Simulation summary

1. tetragonal HfZrIr2Co2Tl2 (No. 115): MACE-MPA-0 (machine-learned potential) atomic volume 16.8 Å^3/atom
2. wurtzite-stannite MgCu2SiSe4: DFT-HSE06 maximum first-shell Se–neighbour separation r_max 2.611 Å
3. tetragonal MnRhCoAl intermetallic (No. 111): DFT-HSE06 (remark: doubtful: it includes the strain energy of another functional's geometry) E_f -0.61 eV atom⁻¹
4. Fe3Co3Ni (I4mm), +1.2% biaxial strain in the (110) plane: DFT-r2SCAN calculated band gap E_g 0.00 eV
5. tetragonal Fe14CoNi intermetallic (No. 139): PBEsol+SOC net magnetic moment μ 2.21 Bohr magnetons per atom
6. Ni3C (P6322): AM05 N(E) within ~0.2 eV of E_F 0.658 states/eV per atom
7. Nb2S5 (Pnma): Hartree-Fock photon energy at which the absorption coefficient reaches 10 μm⁻¹ 7.741 eV, reflectance R at λ = 589 nm 14.94 %, refractive index at a wavelength of 589 nm 2.260, extinction coefficient at 589 nm 0.000, refractive index at a wavelength of 193 nm 2.754, extinction coefficient at 193 nm 0.000
8. triclinic C6H4S4 (No. 2), under 1 GPa: r2SCAN+D3(BJ) (remark: without LO-TO splitting) highest phonon wavenumber at q = 0 (without LO–TO splitting) 3236 cm-1
9. C7H6ClN3O4S2 (P1), +1.5% biaxial strain in the (001) plane: rVV10 atomic volume 11.5 Å^3/atom; vs expt.: unstrained C7H6ClN3O4S2 (P1): volume 11.34 Å³/atom (130 K, diffraction)
10. cesium silver bismuth bromide double perovskite, +3% (111) biaxial strain, out-of-plane dimension fixed: DFT-PBEsol energy relative to the unstrained structure 10.04 meV/atom, mean in-plane stress σ_∥ (positive = tensile) 1.458 GPa
11. tetragonal Ir5CoNi2 intermetallic (No. 139): DFT-PBEsol E_f 0.10 eV atom⁻¹
12. PtAg3Cu4 (Pmm2): EAM (force field) atomic volume 14.3 Å^3/atom
13. tetragonal NaTl2TaSe4 (sodium thallium tantalum selenide) (No. 121): GAM incompressibility 17 GPa
14. cubic NaAg2AlF6 (sodium silver aluminum fluoride) (No. 225): DFT-r2SCAN atomic volume 12.3 Å^3/atom
15. cinnabar-type mercuric oxide: r2SCAN+D4 calculated band gap E_g 1.75 eV; vs expt.: HgO (Pnma): band gap 2.19 eV (powder, photoconductivity)
16. Zr2Ti2Ge3 (C2/m): DFT-r2SCAN mean distance d_avg of the 6 nearest atoms from the Ge site 2.624 Å
17. orthorhombic Nb2TaIrO8 (niobium tantalum iridium oxide) (No. 44): DFT-HSE06 N(E) within ~0.4 eV of E_F 0.167 states/eV per atom
18. V2RhPd (P4/mmm): HISS (remark: without LO-TO splitting) highest phonon wavenumber at q = 0 (without LO–TO splitting) 302 cm-1
19. triclinic C10H7F2N3O (No. 2), under 2 GPa: HSE06+D3 calculated lowest direct bandgap 4.144 eV
20. alpha-niobium dioxide (No. 88), applied [001]–[110] shear of +3.6%: DFT-HSE06 calculated band gap E_g 1.47 eV; vs expt.: unstrained NbO2 (I41/a): band gap 0.88 eV
21. L-Mg2NF: DFT-PBEsol calculated lowest direct bandgap 2.266 eV
22. ScBiO3 (Cc), -0.75% uniaxial strain along [001]: DFT-PBEsol calculated lowest direct bandgap 2.702 eV
23. tetragonal MoCo3 intermetallic (No. 139): PBEsol+DMFT maximum PM-phase persistent d-shell moment 0.478 Bohr magnetons, highest instantaneous on-site magnetic moment of the d electrons 1.756 Bohr magnetons, quasiparticle mass enhancement 1.630
24. Ruddlesden-Popper Ba2SnO4 (I4/mmm), at 3 GPa: DFT-HSE06 photon energy at which the absorption coefficient reaches 10 μm⁻¹ 5.533 eV, reflectance R at λ = 589 nm 9.953 %, refractive index at a wavelength of 589 nm 1.922, extinction coefficient at 589 nm 0.000, refractive index at a wavelength of 193 nm 2.345, extinction coefficient at 193 nm 0.337
25. monoclinic Ge5H10N2Te2 (No. 15), under 6 GPa: r2SCAN+rVV10 unit-cell edge length a 10.99 Å, unit-cell parameter b 9.740 Å, lattice constant c 8.867 Å, density 4.602 g/cm3, avg. NN distance r_NN 1.660 Å, mean distance d_avg of the 2 nearest atoms from the Ge site 1.520 Å
26. cubic perovskite BaNbO3, under 12 GPa: SCAN atomic volume 13.2 Å^3/atom; vs expt.: BaNbO3 (Pm-3m) at ambient pressure: volume 13.18 Å³/atom (diffraction)
27. MgLa2HfO6 (R-3): MACE-MPA-0 (machine-learned potential) atomic volume 13.3 Å^3/atom
28. orthorhombic LiAgCu4Ga2S8 (No. 38), -1% (010) biaxial strain: PET-OMAD-S (machine-learned potential) atomic volume 18.3 Å^3/atom
29. rhombohedral W2CoNiSi2 (tungsten cobalt nickel silicide) (No. 166): DFT-HSE06 E_f 0.34 eV atom⁻¹
30. rhombohedral NaLi5S6 (sodium lithium sulfide) (No. 155): DFT-r2SCAN m_e* 0.32 m_e
31. orthorhombic CaN6 (calcium nitride) (No. 70), -1.2% (100) biaxial strain: SevenNet-0 (machine-learned potential) energy relative to the unstrained structure 0.818 meV/atom, mean in-plane stress σ_∥ (positive = tensile) -0.805 GPa
32. cubic Pd2Sn3Pb intermetallic (No. 224): DFT-r2SCAN atomic volume 23.5 Å^3/atom